PBEsol+D3(BJ) gives MgI2 (R-3m) (+3% biaxial strain in the (0001) plane) (remark: without LO-TO splitting) a highest zone-center phonon of 268 cm-1.
PET-OMat-S (machine-learned potential) predicts that orthorhombic YScInN3 (Imm2, #44) (remark: without LO-TO splitting) has a highest zone-center phonon of 520 cm-1.
DFT (PBE) predicts that cubic Cu3TaS4 (P-43m, #215) (on the lattice of Cu3TaSe4) (remark: without LO-TO splitting) has a highest zone-center phonon of 412 cm-1. Measurements on Cu3TaS4 (P-43m) find a highest zone-centre phonon of 413 cm⁻¹ (nanostructure, Raman).
Stillinger-Weber (force field) predicts that tetragonal Hg2SSe (P-4m2, #115) (+1% uniaxial strain along [001], other dimensions held) (remark: without LO-TO splitting) has a highest zone-center phonon of 335 cm-1.